First-principles data

We ran CHGNet 0.3.0 (machine-learned potential) on magnesium palladium arsenide (MgPd₂As) (space group Cmcm) (remark: doubtful: it relaxed to a cell whose proportions differ from the given one's by over 8%) and found that its volume is 16.7 Å³ per atom.
We ran r2SCAN on iron platinum (space group C2/m) and found that its volume is 14.0 Å³ per atom. Experimentally, FePt (P4/mmm) has a volume of 13.70 Å³/atom (diffraction).
When AlGa₂PAs₂ (space group C2/m) is calculated with r2SCAN+D3(BJ), the volume is 17.7 Å³ per atom.
When Co₃Ni₃GeSi₅ (space group Pmm2) is calculated with PBEsol, the volume is 11.3 Å³ per atom.
When manganese rhodium gold antimonide (Mn₄RhAu₃Sb₄) (space group P4̄3m) is calculated with PBEsol, the volume is 20.5 Å³ per atom.
When Rb₂NiBr₄Cl₂ (space group I4/mmm) is calculated with PBEsol, the volume is 27.8 Å³ per atom.
We ran PET-MAD-S 1.6 (machine-learned potential) on intermetallic GaAlBi₂ (space group R3m) and found that its volume is 32.3 Å³ per atom.
We ran SevenNet-0 (machine-learned potential) on magnesium scandium gallium selenide (MgScGaSe₄) (space group P222) and found that its volume is 28.1 Å³ per atom.
When SnGeSSe₃ (space group Cm) is calculated with PET-MAD-S 1.6+D3(BJ) (machine-learned potential), the volume is 23.7 Å³ per atom.
When intermetallic Sn₂HgBi₂ (space group P1̄) is calculated with PBEsol, the volume is 28.3 Å³ per atom.
We ran r2SCAN+D3(BJ) on SbAsSe (space group C2/m) and found that its volume is 26.5 Å³ per atom.
When potassium palladium selenide (K₂PdSe₂) (space group Cmc2₁) is calculated with PBEsol, the volume is 27.3 Å³ per atom.